We ran r2SCAN on PbK<sub>2</sub>ClF<sub>6</sub> (Fm-3m, cubic) (0.5 GPa) and found that its lattice parameter a is 9.410 Å, its crystallographic density D<sub>x</sub> is 3.466 g/cc, its mean NN distance is 2.384 Å, its shortest K nearest-neighbour distance is 3.339 Å, its longest K–X distance (X = first-shell neighbor) is 3.339 Å and its volumetric change is -2.295 %.

We ran RPBE on hexagonal indium mononitride and found that its cell volume per atom is 16.5 Å^3/atom. Measurements on InN (P63mc) find a volume of 15.39 Å³/atom (diffraction).

We ran PBEsol on Sc5GaN6 (P4/mmm) (on the lattice of Sc5InN6) (remark: doubtful: the gap is so narrow that the bands may be crossed or inverted) and found that its calculated min. direct gap is 0.059 eV.

We ran LDA on fcc copper (ε = +1.6% along [110], all other strain components zero) and found that its calculated band gap E<sub>g</sub> is 0.00 eV. Experiment gives unstrained Cu (Fm-3m) a band gap of 0 eV (a metal, no gap).